Formula; Space group; Method; Remark; Mean atomic volume [Å³ per atom]; experimental value
Sr2Ag2AsPb; P-6m2, hexagonal; GGA-PBE; -; 28.7; -
cesium oxide (Cs2O); R-3m, rhombohedral; GGA-PBE; -; 39.5; volume = 33.10 Å³/atom (diffraction)
ReMoS3Se; Pm, monoclinic; r2SCAN+D3(BJ); -; 18.3; -
V2WC3; P-62c; GGA-PBEsol; -; 9.5; -
WIrO5; Amm2, orthorhombic; GGA-PBE; -; 13.3; -
CrVO4-type iron vanadate; -; r²SCAN; not the ground state; 11.9; volume = 11.86 Å³/atom (diffraction)
Zr2Al; I4/mcm; PET-MAD-S 1.6 (machine-learned potential); -; 21.3; -
ZnMgCl4; Pc, monoclinic; r²SCAN; -; 26.7; -
beta-silicon nitride; P63/m, hexagonal; CHGNet 0.3.0 (machine-learned potential); -; 10.6; volume = 10.40 Å³/atom (295 K, diffraction)
ZnCdMgS2O; Cmc21, orthorhombic; PBE+D3(BJ); -; 18.4; -
ilmenite zinc metastannate; -; GGA-PBEsol; -; 11.5; -
Mg2TlCsCl6; P-6m2, hexagonal; GGA-PBEsol; -; 26.0; -
In2Zn2S5; P63mc, hexagonal; PBE+D3(BJ); -; 21.8; In2Zn2S5 (R3m): volume = 22.00 Å³/atom (diffraction)
Zn3MgHg2Cd2Se8; Cm, monoclinic; PET-MAD-S 1.6 (machine-learned potential); -; 26.3; -
VScC2; R-3m, rhombohedral; PET-OMat-S (machine-learned potential); -; 10.6; -
W3Ta5; Im-3m, cubic; PET-OMat-S (machine-learned potential); -; 17.4; -